Computed values

3R-MoSSe (R3m) | LDA | theoretical band gap: 0.63 eV; vs observed: MoSSe (P3m1): optical gap 1.68 eV (film, 1 layer, photoluminescence)
AsCuS2 (P3m1) | PBEsol | theoretical band gap: 0.49 eV
2H-WSSe (P63mc) | PBE+D3(BJ) | theoretical band gap: 0.82 eV; vs observed: WSSe (P3m1): optical gap 1.9 eV (film, 1 layer, 0 K, photoluminescence)
B₄AlNP₄ (R3m) | PBEsol0 | theoretical band gap: 2.53 eV
beta-MoSi₂ (P6₂22) | r2SCAN0 | theoretical band gap: 1.34 eV
WS₃ (P6/mmm) | LAK | theoretical band gap: 0.00 eV
Hf3ZrO8 (P1), +1.5% biaxial strain in the (001) plane, other dimensions held | HSE06@PBE | theoretical band gap: 5.99 eV
BeZn₃S₄ (P3m1), (11-20) in-plane biaxial strain of -1% | PBEsol+D3 | theoretical band gap: 2.54 eV
tetragonal TaRu, +2.4% uniaxial deformation along [100] | MS2 | theoretical band gap: 0.00 eV
Si₁₁C (Cm), +4.5% shear deformation between [010] and [001] | r²SCAN | theoretical band gap: 0.00 eV
rock-salt CaS (Fm-3m) | revPBE+D3(BJ) | theoretical band gap: 2.34 eV; vs observed: band gap 4.41 eV
Co₅AgNi₄ (P3m1) | PBE | theoretical band gap: 0.00 eV
Ba₂ZrTiO₆ (Pmm2) | LDA | theoretical band gap: 2.21 eV; vs observed: Ba2ZrTiO6 (alloy, Pm-3m): band gap 3.3 eV (diffuse reflectance)
Ca₅Ge₃H (I4/mcm) | PBE+D3(BJ) | theoretical band gap: 0.00 eV
Ag₄C₂N₃F₃ (P-62m) | r2SCAN+D4 | theoretical band gap: 0.00 eV
InAlCO (P3m1), (0001) in-plane biaxial strain of +1.2% | WC | theoretical band gap: 0.00 eV
Tl2ClI (Amm2) | HSE06@PBE | theoretical band gap: 2.05 eV
CoPdGe₂ (P2₁), lattice parameters set to RuPdGe₂ values | revPBE | theoretical band gap: 0.00 eV
CsNbWO₆ (Imma) | HSE06@PBE | theoretical band gap: 4.50 eV; vs observed: CsNbWO6 (alloy, Fd-3m): band gap 3.5 eV (diffuse reflectance)
VMo₂TaC₄ (R3m), (10-10) in-plane biaxial strain of -3% | PBE | theoretical band gap: 0.00 eV
Cu₂InAlTe₄ (I-4) | LDA | theoretical band gap: 0.43 eV
Mo3Se2S4, sheet | GFN1-xTB (tight binding) | theoretical band gap: 1.29 eV
Pb₂BiNbO₆ (Amm2), +2% uniaxial deformation along [001] | HSE06@PBE | theoretical band gap: 2.87 eV
SiTe2, sheet | r²SCAN | theoretical band gap: 0.00 eV
NiCu (P6₃/mmc) | PBEsol | theoretical band gap: 0.00 eV
anatase-type ZrO₂ (I4₁/amd), -2.25% uniaxial deformation along [001] | PBE0@PBE | theoretical band gap: 6.50 eV; vs observed: unstrained ZrO2 (phase not stated): band gap 5.8 eV (indirect)
NbCo₂ (Fd-3m), (111) in-plane biaxial strain of +1% | PBEsol | theoretical band gap: 0.00 eV; vs observed: unstrained NbCo2 (MgCu2 type, Fd-3m): band gap 0 eV (a metal, no gap)
MgZn₅O₆ (P31m), (10-10) in-plane biaxial strain of +2% | PBE0@PBE | theoretical band gap: 3.45 eV
antifluorite Na₂S (Fm-3m) | RPBE | theoretical band gap: 2.51 eV
AlBN2 (P-6m2), at 2 GPa | PW91 | theoretical band gap: 2.15 eV
ScNbN₂O (Cmmm) | HSEsol | theoretical band gap: 2.16 eV
CdZnAsCl (R3m) | TPSS | theoretical band gap: 0.00 eV